DFT results

| crystal | symmetry | method | atomic volume [A^3/atom] | measured |
|---|---|---|---|---|
| lanarkite (Pb2O(SO4)) | - | DFT (PBE) | 17 | volume = 15.39 Å³/atom (diffraction) |
| CoFe4GaO8 | No. 10 | r2SCAN+U | 11 | - |